First-principles data

Q: What does HSEsol give for KTa3O8 (space group Pmmn, orthorhombic)?
A: The calculated minimum direct band gap is 4.676 eV.

Q: What does PBEsol give for Sr2HfZrN4 (space group C2/m, monoclinic) (+3% strain applied along the [100] axis) (remark: doubtful: the gap is so narrow that the bands may be crossed or inverted)?
A: The calculated minimum direct band gap is 0.502 eV.

Task: estimate the HSE06+D3(BJ) result for HfZrSiGeO8 (space group Cm).
Answer: calculated minimum direct band gap 5.458 eV

Task: estimate the LDA result for K2NiF4-type Sr2HfO4 ((100)-plane biaxial strain: +0.8%).
Answer: calculated minimum direct band gap 3.682 eV

Q: What does HSE06 give for NaLaTi2O6 (space group Fm-3m)?
A: The calculated minimum direct band gap is 3.218 eV.

Task: estimate the r2SCAN result for CdZnTe2 (space group P3m1) (at 6 GPa).
Answer: calculated minimum direct band gap 1.646 eV

Task: estimate the HSE06@PBE result for SrCd3F8 (space group Pm-3m, cubic) (8 GPa).
Answer: calculated minimum direct band gap 5.903 eV

Q: What does PBEsol give for AuAlZr2O6 (space group Pmm2) (at 5 GPa)?
A: The calculated minimum direct band gap is 0.842 eV.

Q: What does LDA give for ZnSiN2 (space group P3m1) (-0.5% uniaxial strain along [0001])?
A: The calculated minimum direct band gap is 0.855 eV.

Q: What does HSE06 give for zirconium titanate (space group I-4m2, tetragonal) ((001)-plane biaxial strain: +2%)?
A: The calculated minimum direct band gap is 3.963 eV.
As measured, unstrained ZrTiO4 (alloy, Pbcn) has a band gap of 3.65 eV (diffuse reflectance at room temperature).

Q: What does PBEsol give for GaAl2PAs2 (space group P3m1, trigonal) (0.5 GPa)?
A: The calculated minimum direct band gap is 1.365 eV.

Q: What does PBEsol give for anatase-type zirconium oxide (under biaxial strain of +2% in the (001) plane, other dimensions fixed)?
A: The calculated minimum direct band gap is 3.919 eV.
In the lab, unstrained ZrO2 (monoclinic, P21/c) shows a smallest direct gap of 5.3 eV (electron energy loss spectroscopy).

Q: What does PBE0@PBE give for SnO2 (space group Cc)?
A: The calculated minimum direct band gap is 4.577 eV.
Experimentally, SnO2 (rutile, P42/mnm) has a band gap of 3.54 eV (298 K, direct).

Q: What does GW (G0W0@PBE) give for zinc-blende AlP (space group F-43m)?
A: The calculated minimum direct band gap is 4.231 eV.
In experiments on it, the smallest direct gap is 3.62 eV (zincblende, 298 K).

Q: What does GW (G0W0@PBE) give for GeSi2 (space group Imm2, orthorhombic) ((001)-plane biaxial strain: -0.8%)?
A: The calculated minimum direct band gap is 1.576 eV.

Task: estimate the HSE06 result for YSiGeNbO8 (space group I-4m2, tetragonal).
Answer: calculated minimum direct band gap 4.877 eV

Task: estimate the B3LYP result for hexagonal delafossite ScCuO2.
Answer: calculated minimum direct band gap 4.139 eV
Experiment gives ScCuO2 (3-layer polytype, R-3m) an optical gap of 3.88 eV (powder, UV-vis absorption spectra).

Task: estimate the GLLB-SC result for MgZnSe2 (space group P3m1, trigonal) (+2.25% strain applied along the [0001] axis).
Answer: calculated minimum direct band gap 2.897 eV

Q: What does PBEsol give for wurtzite beryllia ((0001)-plane biaxial strain: +2.4%)?
A: The calculated minimum direct band gap is 6.837 eV.
In experiments on unstrained BeO (P63mc), the band gap is 10.5 eV (300 K, average over anisotropy).

Q: What does HSE06 give for MgLa2TiO6 (space group P4/mmm)?
A: The calculated minimum direct band gap is 3.366 eV.

Q: What does PBEsol give for a 2D form of Bi3SbSe6 (+1% in-plane uniaxial strain perpendicular to the shortest lattice vector)?
A: The calculated minimum direct band gap is 1.020 eV.

Task: estimate the GW (G0W0@PBE) result for ZrSnO4 (space group I-4m2, tetragonal).
Answer: calculated minimum direct band gap 5.141 eV

Q: What does HSE06 give for zirconium orthogermanate (space group P-4m2, tetragonal)?
A: The calculated minimum direct band gap is 2.412 eV.

Q: What does LDA give for Ga2InN3 (space group P3m1, trigonal)?
A: The calculated minimum direct band gap is 0.563 eV.

Task: estimate the GW (G0W0@PBE) result for Hf3SiO8 (space group P2/m).
Answer: calculated minimum direct band gap 4.638 eV

Task: estimate the HSE06 result for TiSn2S6 (space group P-3m1) (+2.4% biaxial strain in the (0001) plane).
Answer: calculated minimum direct band gap 1.176 eV

Task: estimate the PBE0@PBE result for fluorite magnesium difluoride (space group Fm-3m, cubic) (-3% strain applied along the [110] axis).
Answer: calculated minimum direct band gap 9.720 eV
Experimentally, unstrained MgF2 (P42/mnm) has a band gap of 12.4 eV (reflectance).

Task: estimate the HSEsol result for Mg3PAs (space group Pmm2, orthorhombic).
Answer: calculated minimum direct band gap 1.943 eV

Task: estimate the HSE06@PBE result for NaAgCl2 (space group R3m, rhombohedral).
Answer: calculated minimum direct band gap 3.540 eV

Q: What does PBE give for TiGe (space group F-43m)?
A: The calculated minimum direct band gap is 0.266 eV.

Task: estimate the HSE06@PBE result for corundum-type rhodium sesquioxide ((0001)-plane biaxial strain: -0.8%).
Answer: calculated minimum direct band gap 2.156 eV
As measured, unstrained Rh2O3 (III, Pbca) has a band gap of 1.2 eV.

Q: What does B3LYP give for Ca3AsSb (space group Pmm2)?
A: The calculated minimum direct band gap is 1.792 eV.